RuO2 [P42/mnm] by PET-MAD-S 1.6 (machine-learned potential) -> volume per atom 10.4 Å^3/atom; vs experimental value: volume = 10.45 Å³/atom (diffraction)
SrAl$_2$Ga$_2$ [P-3m1, No. 164] by PBEsol (remark: without LO-TO splitting) -> highest phonon wavenumber at q = 0 (without LO–TO splitting) 260 cm^-1
Ba$_2$RuTaO$_6$ [Fm-3m, No. 225] by PBEsol -> formation enthalpy -2.61 eV per atom
TiSiO$_4$ [Cmmm, No. 65] by rigid-ion Morse (force field) -> lowest zone-center optical phonon frequency (negative if imaginary) 38.64 cm^-1
TiTaRuAl [P4mm, No. 99] by PBEsol -> volume per atom 15.6 Å^3/atom
GaAl2P3 [I-4m2], +1.6% uniaxial strain along [001], other dimensions held by PET-OMat-S (machine-learned potential) -> strain-induced change in total energy 2.038 meV/atom, stress along the uniaxial loading direction (positive for tension) 1.956 GPa
TaNbC [P3m1, No. 156] by SevenNet-l3i5 (machine-learned potential) (remark: without LO-TO splitting) -> highest phonon wavenumber at q = 0 (without LO–TO splitting) 653 cm^-1
GaBP$_2$ [P-4m2, No. 115], biaxially strained by +1% in the (001) plane by PBEsol on HSE06 bands+SOC (remark: doubtful) -> isotropically averaged electron mobility μ$_e$ at 300 K 1114 cm²/(V s), mean mobility of electrons parallel to the strained plane at T = 300 K 836.4 cm²/(V s), mobility of electrons along the normal to the strained plane at T = 300 K 1668 cm²/(V s), hole drift mobility perpendicular to the plane of strain (T = 300 K) 705.6 cm²/(V s)